Calculated properties

formula, space group, theory, remark, result, experimental value
Y₅NbMo₂O₁₆, P2/c, DFT-r2SCAN, -, volume 13 Å³ per atom, -
Ga₄GeSb₂Se, I4̄2m, DFT-HSE06, -, calculated least direct gap 0.71 eV, -
PdVB₅P₆O₂₆, P2, DFT-r2SCAN, -, energy of formation -2.3 eV per atom, -
calcium monophosphide, Fm3̄m, DFT-r2SCAN, -, energy of formation -0.8 eV per atom, -
BaMg₂Te₃, Cmcm, DFT-r2SCAN, -, volume 32 Å³ per atom, -
SmNiGe₃, Cmmm, DFT-r2SCAN, 4f moments left out, net moment 0.0 μB per atom, -
Ca2(CN2)Cl2, C2/m, r²SCANh, -, calculated least direct gap 5.96 eV; density 2.48 g/cm³, -
Pm₂BiI₂, R3̄m, rev-vdW-DF2, -, density 6.79 g/cm³; energy above competing phases -28 meV/atom; states at Fermi level 0.32 per eV per atom, -
pyrite-type manganese disulphide, -, DFT-r2SCAN, -, volume 19 Å³ per atom, volume 18.76 Å³/atom (diffraction)
Ag2SiO3, Cmc21, DD-r²SCANH with spin-orbit coupling, -, excess of the least direct gap over the band gap by DD-r2SCANH 0.31 eV, -
Ni₃Sb, Pmmn, DFT-r2SCAN, -, volume 13 Å³ per atom, volume 13.02 Å³/atom (diffraction)
TeSe₂, R3̄m, DFT-HSE06, -, calculated least direct gap 0.43 eV, -